Q: What does HSE06 give for TaNbAu3 (space group Cmcm)?
A: The ΔE_f is -0.1 eV per atom.

Task: estimate the PBEsol result for hafnium diarsenide (HfAs2) (space group P4/nmm).
Answer: ΔE_f -0.8 eV per atom

Q: What does LDA give for zircon-type hafnium silicate?
A: The ΔE_f is -3.6 eV per atom.
Experiment gives it a formation enthalpy of -2050 kJ/mol (powder, 298 K, drop solution calorimetry).

Task: estimate the OFR2 result for ordered InTe0.5Se0.5 (space group P4mm).
Answer: ΔE_f -0.4 eV per atom